Simulation summary

crystal & space group & functional & result & experimental value \\
\hline
Au₄Pd₃Sn & P4mm, No. 99 & r2SCAN meta-GGA & compression modulus 152 GPa & - \\
O₅V₄ & I4/m, No. 87 & r2SCAN meta-GGA & magnetic moment 0.00 μB/atom & - \\
Rb5S2Cl & P212121 & HSE06 hybrid DFT & calculated smallest direct gap 3.03 eV & - \\
AsMn₂NaS & I4₁md, No. 109 & r2SCAN meta-GGA & enthalpy of formation -0.85 eV atom⁻¹ & - \\
BaBi2O6 & P63/mcm & r2SCANh & calculated electronic band gap 2.63 eV & BaBi2O6 (P-31m): optical gap 2.6 eV (diffuse reflectance) \\
H₆Mn₂Th & Imm2, No. 44 & r2SCAN meta-GGA & magnetic moment 0.00 μB/atom & - \\
O₂Te & Pna2₁, No. 33 & r2SCAN meta-GGA & V/N 16.7 Å3/atom & O2Te (P41212): volume 14.66 Å³/atom (diffraction) \\
As₂O₇Sn & C2, No. 5 & r2SCANh & magnetic moment 0.00 μB/atom & - \\
LuHO & P4/nmm & HSE06 hybrid DFT & calculated electronic band gap 2.78 eV & - \\
AuLaP₂Ru & P4/nmm, No. 129 & r2SCAN meta-GGA & enthalpy of formation -0.94 eV atom⁻¹ & - \\
L12 Ir₃V & - & DFT (PBE) & compression modulus 322 GPa & - \\
AlFeLa₂O₆ & R3̄, No. 148 & r2SCAN+U & enthalpy of formation -3.26 eV atom⁻¹ & - \\
C₂O₅Rb₂ & P2₁, No. 4 & r2SCAN meta-GGA & ρ_calc 3.22 g/cm^3; crystal binding energy relative to isolated atoms 5.19 eV atom⁻¹ & - \\
Cs₂F₅KRb₂ & P4₂/m, No. 84 & DFT (PBEsol) & calculated electronic band gap 5.36 eV & - \\
AuH₃Ra & P4/mbm, No. 127 & r2SCAN meta-GGA & V/N 15.4 Å3/atom & - \\
CaSi₆ & Cmcm, No. 63 & r2SCAN meta-GGA & ρ_calc 2.65 g/cm^3; E_compound − E_competing phases 145 meV/atom; crystal binding energy relative to isolated atoms 4.34 eV atom⁻¹; electronic density of states at the Fermi level N(EF) 0.27 per eV per atom & - \\
RhSbSe & P2₁3, No. 198 & r2SCAN+rVV10 & compression modulus 128 GPa & - \\
CrITe₂V & Pnma, No. 62 & r2SCAN+rVV10 & V/N 26.4 Å3/atom & - \\
Ge₂LiMnO₆ & C2/c, No. 15 & r2SCAN meta-GGA & enthalpy of formation -1.96 eV atom⁻¹ & - \\
MnBr2 & P-3m1 & r2SCAN+U+rVV10 & magnetic moment 0.83 μB/atom & - \\
C₃Ca₃S & Cm, No. 8 & HSE06 hybrid DFT & calculated electronic band gap 1.63 eV & - \\
Ba₉Dy₄Ga₂O₁₈ & P3̄, No. 147 & HSE06 hybrid DFT & enthalpy of formation -2.85 eV atom⁻¹ & - \\
AgN₂O₄Tl & P1, No. 1 & r2SCAN meta-GGA & ρ_calc 4.93 g/cm^3; crystal binding energy relative to isolated atoms 3.51 eV atom⁻¹ & - \\
I-Cu2WS4 & I-42m & HSEsol & calculated electronic band gap 0.56 eV & band gap 2.1 eV (powder, diffuse reflectance) \\